First-principles data

formula & symmetry & case & method & remark & result & experiment \\
\hline
BaNa$_2$S$_2$ & I4/mmm & - & PET-OMat-S (machine-learned potential) & - & lowest optical phonon at the zone centre (negative if imaginary) 26.15 cm⁻¹ & - \\
calcium trisulfide (CaS$_3$) & Aea2 & - & DD-RSH-CAM & - & computed band gap 2.44 eV & - \\
V$_2$SnSrO$_8$ & P$\bar{3}$m1 & - & HSE06 hybrid DFT & - & computed smallest direct gap 4.986 eV & - \\
gallium arsenide (GaAs) & P6$_3$/mmc & - & GFN1-xTB (tight binding) & - & energy relative to the zinc blende structure 255.2 meV/atom & - \\
Mo2P3 & P-6m2 & +2.25% biaxial strain in the (0001) plane & HSE06 hybrid DFT & without LO-TO splitting & top optical phonon 583 cm-1 & - \\
L21 AlCo$_2$Nb & - & (001)-plane biaxial strain: +1.6% & HSE06 hybrid DFT & - & density of states within about 0.2 eV of the Fermi level 0.285 states/eV per atom; spin polarisation near the Fermi level -19.07 %; largest spin moment on one atom 1.494 μB; energy relative to the unstrained cell 5.927 meV/atom; mean in-plane stress, positive in tension 4.259 GPa & unstrained AlCo2Nb (Fm-3m): ordered moment = 0.67 μB (for Co) \\
Rb2LiIrBr6 & P-3m1 & - & vdW-DF2 & - & volume 32.0 Å³/atom & - \\
SrCs$_2$Se$_2$O$_8$ & R$\bar{3}$m & - & r2SCAN meta-GGA & - & mean electron mass 0.51 m_e & - \\